Formula  Space group  System  Method  Remark  Result  measured
orthorhombic disilicon dinitride oxide  Cmc2_1  -  PBEsol  -  formation energy per atom -1.79 eV atom⁻¹  formation enthalpy = -1.84 eV/atom (powder, 298.15 K, Knudsen-cell mass spectrometry)
cubic caesium lead iodide  Pm-3m  -  PET-OMat-S (machine-learned potential)  -  mean atomic volume 52.3 Å³/atom  CsPbI3 (Pnma): volume = 44.51 Å³/atom (295 K, diffraction)
cubic K2CuAsCl6  Fm-3m  -  PBEsol  -  mean atomic volume 23.9 Å³/atom  -
MgZn4CdO6  P3m1  +1.6% biaxial strain in the (0001) plane, other dimensions held  PBE  -  calculated band gap Eg 0.46 eV  -
rhombohedral Sc2In2GaN5  R3m  uniaxially strained by +3% along [0001]  PBEsol  -  mean transverse strain ε_trans -0.536 %  -
rhombohedral Ga7P4As3  R3  -  PBEsol  -  formation energy per atom -0.37 eV atom⁻¹  -
orthorhombic Nb3Mo3Al2  Pmm2  -  revTPSS  -  calculated band gap Eg 0.00 eV  -
tetragonal ZnSn3O4  I4mm  uniaxially strained by -1% along [001]  PBE+D3(BJ)  -  average electron effective mass 0.32 m_e  -
ferrous iodide  -  sheet  PBEsol  -  work function φ 4.83 eV  -
VSe2  R3m  on the lattice of NbSe2  PBE+D3(BJ)  -  density of states N(E) averaged over approximately EF ± 0.2 eV 0.368 states/eV per atom; ⟨vF⟩ 1.811 10⁵ m/s; spin polarisation of the electronic states near the Fermi level -56.15 %; largest on-site spin moment 0.934 μ_B  -
hexagonal TaWS4  P-6m2  -  rev-vdW-DF2  -  mean atomic volume 18.7 Å³/atom  -
monoclinic CrMn3Te4  C2/m  -  HSE03  -  largest on-site spin moment 4.440 μ_B  -
trigonal Au3CuSn4  P-3m1  -  MACE-MPA-0 (machine-learned potential)  -  mean atomic volume 22.7 Å³/atom  -
CuGa5S8  P-42m  -  LDA  doubtful: it includes the strain energy of another functional's geometry  formation energy per atom -0.74 eV atom⁻¹  -
MoRu2Al  Fm-3m  -  PBEsol  -  density of states N(E) averaged over approximately EF ± 0.2 eV 0.912 states/eV per atom; ⟨vF⟩ 2.516 10⁵ m/s  -
Ga2AlSb3  P3m1  +0.8% biaxial strain in the (0001) plane  PBE  -  E_strained − E_unstrained 1.167 meV per atom; mean biaxial stress (tension positive) 0.816 GPa  -
hexagonal LaRu3Si2  P6/mmm  -  SevenNet-l3i5 (machine-learned potential)  -  formation energy per atom -0.67 eV atom⁻¹  -
Cd3ZnSe4  Pm  -  WC  -  calculated Eg^dir 0.555 eV  -
RbTe2O6  Fd-3m  -  MACE-MPA-0 (machine-learned potential)  without LO-TO splitting  highest-frequency Γ mode without LO–TO splitting 506 cm^-1  -
Co  Fm-3m  -  PBE  -  net magnetization 1.62 μB/atom  saturation moment per atom = 1.7 μB (close-packed cubic)
rhombohedral InAl3O6  R3  -0.75% isotropic strain within the (10-10) plane  LDA  -  calculated Eg^dir 3.710 eV  -
CrTaN2  P4/mmm  no spin  PBE  -  lattice parameter a 3.033 angstrom; unit-cell parameter c 4.238 angstrom; density 11.12 g/cm^3; mean NN distance 2.119 angstrom  -
HfNb3Si3Ge  Pm  +1% uniaxial strain along [010]  PBEsol  -  mean atomic volume 16.0 Å³/atom  -
HgCdSe2  P3m1  on the lattice of HgMgSe2  r2SCAN  without LO-TO splitting  highest-frequency Γ mode without LO–TO splitting 196 cm^-1  -
trigonal Rb3ErV2O8  P-3m1  -  PBE+U  -  mean atomic volume 18.2 Å³/atom  -
germanium(II) sulfide  -  sheet, in-plane strain: +1.5%, biaxial  PBE  doubtful: it relaxed to a cell whose proportions differ from the given one's by over 8%  E_strained − E_unstrained 2.432 meV per atom; average in-plane stress (tensile positive) 0.636 N/m  -
orthorhombic Sc2InN3  Immm  strained +2.25% in shear between [100] and [010]  PBEsol  without LO-TO splitting  highest-frequency Γ mode without LO–TO splitting 547 cm^-1  -
YCrO3  Pnma  +1% biaxial strain in the (100) plane  PBE  not the ground state  direction-averaged hole mass mh (harmonic mean) 2.389 m_e; largest on-site spin moment 2.765 μ_B; E_strained − E_unstrained 1.832 meV per atom; mean biaxial stress (tension positive) 2.784 GPa  unstrained YCrO3 (orthorhombic perovskite, Pnma): ordered moment = 2.45 μB (for Cr, 12 K, neutron powder diffraction)
cubic Sr2TiMnO6  Fm-3m  -  r2SCAN  -  largest on-site spin moment 2.686 μ_B  -
hexagonal CdSiN2  P-6m2  constrained to the ZnSiN2 lattice  PBE+D2  -  density of states N(E) averaged over approximately EF ± 0.2 eV 0.343 states/eV per atom; ⟨vF⟩ 5.589 10⁵ m/s  -
monoclinic PtPdFe2  C2/m  -  PBE  -  net magnetization 1.57 μB/atom  -
monoclinic InAlSe3  C2/m  uniaxially strained by +1.5% along [100]  HSE06@PBE  -  calculated band gap Eg 0.84 eV  -